DFT results

Experimentally, PbRh (P6/mmm) has a formation enthalpy of -33 kJ/mol (high-temperature direct synthesis calorimetry). With B3LYP, we obtain for CoSn-type PbRh a ΔH_f of -0.28 eV/atom.
Calculations on NiPS3 (C2/m) with r2SCAN+rVV10 yield a ΔH_f of -0.43 eV/atom.
Calculations on Ca3LiO6Os (No. 167) with r2SCANh yield a theoretical bandgap energy of 2.46 eV.
In the lab, Tc (P63/mmc) shows a = 2.74, c = 4.4 Å (cph). With AM05, we obtain for hcp Tc (No. 194) an a-axis lattice constant of 2.718 Å and a length of lattice vector c of 4.354 Å.